Calculated properties

crystal, symmetry, system, method, cell volume per atom [Å3/atom], observed
TiNbGe₄, "Amm2, orthorhombic", -, DFT (PBE), 16.6, -
ZnIn2SiO6, R-3, +1% biaxial strain in the (0001) plane, PET-MAD-S 1.6 (machine-learned potential), 10.5, -
MgSn₅O₆, "Cm, monoclinic", P = 6 GPa, PBE+D3(BJ), 15.3, -
B1 MgTe, -, -, PET-OMAD-S+D3(BJ) (machine-learned potential), 24.5, MgTe (P63mc): volume 32.42 Å³/atom (diffraction)